Nb (space group Im-3m)
functional: PBEsol
volume per atom: 17.7 Å^3/atom
experiment: volume 18.07 Å³/atom (diffraction)

Sr2RuSnO6 (space group I4/m, tetragonal), +2.4% uniaxial strain along [100]
functional: MACE-MPA-0 (machine-learned potential)
remark: not the ground state
strain energy per atom: 3.432 meV/atom
uniaxial stress (tension positive): 3.475 GPa

Zn3S2Se (space group P3m1), +3% biaxial strain in the (0001) plane
functional: PBEsol
hole effective mass (harmonic mean over directions): 0.363 m0
strain energy per atom: 15.13 meV/atom
mean in-plane stress σ∥ (positive = tensile): 4.101 GPa

Gd2Fe12Si7 (space group P-6, hexagonal)
functional: PBE+U
magnetic moment per atom: 0.15 Bohr magnetons per atom